Pb4SSe3 (space group Imma)
functional: DFT-LDA
formation enthalpy: -0.58 eV atom⁻¹

OsPb (space group P213)
functional: GGA-PBE
C11: 171.3 GPa
C12: 113.3 GPa
C44: -3.89 GPa

CuAuZn (space group Imma)
functional: DFT-LDA
volume: 14.6 Å³ per atom

wurtzite gallium monoarsenide (space group P6_3mc)
functional: GGA-PBE
Debye temperature derived from elastic moduli: 322.5 K
measured: GaAs (zincblende, F-43m): Debye temperature = 344 K (300 K)

YSc4N5 (space group R-3m)
functional: GGA-PBEsol
volume: 11.8 Å³ per atom

TlSr (space group Pm-3m)
functional: GGA-PBE
ρ_calc: 6.929 g/cm3
mean nearest-neighbor separation: 3.569 angstrom
length of lattice vector a: 4.121 angstrom
⟨d⟩ from the Tl site to its 8 NNs: 3.569 angstrom
measured: a = 4.032 Å (CsCl type (B2), X-ray diffraction)

Ti2TaC3 (space group P-6m2)
functional: GGA-PBEsol
ρ_calc: 7.094 g/cm3
mean nearest-neighbor separation: 2.091 angstrom
length of lattice vector a: 3.621 angstrom
cell parameter along the c axis: 12.89 angstrom
⟨d⟩ from the Ti site to its 5 NNs: 2.110 angstrom

IrPtNi2Si4 (space group Pm), +2.4% biaxial strain in the (100) plane
functional: RPBE
D(E) averaged from about 0.2 eV below to about 0.2 eV above EF: 0.340 states/eV per atom

aluminum orthotantalate (AlTaO4) (space group I-4m2)
functional: WC
orientationally averaged effective hole mass (harmonic average): 2.538 m_e

Zr3Si3N8 (space group R3)
functional: SevenNet-l3i5 (machine-learned potential)
polycrystalline shear modulus in the Voigt-Reuss-Hill approximation: 71.71 GPa
Young's modulus E in the Hill approximation: 186.2 GPa
C11: 248.5 GPa
C12: 103.2 GPa
C13: 87.76 GPa
C33: 339.3 GPa

ScN (space group P63/mmc)
functional: B3PW91
calculated band gap: 1.80 eV
measured: ScN (rock salt, Fm-3m): band gap = 1.2 eV (ARPES)

Ti3SrBa2O9 (space group Pmm2), +1.5% shear, axes [100] and [001]
functional: SevenNet-0 (machine-learned potential)
remark: doubtful: the cells may differ in a second way, such as a distortion that only some of them made, so their differences needn't come from the stated change
strain-induced change in total energy: 0.509 meV/atom
shear stress τ: 0.996 GPa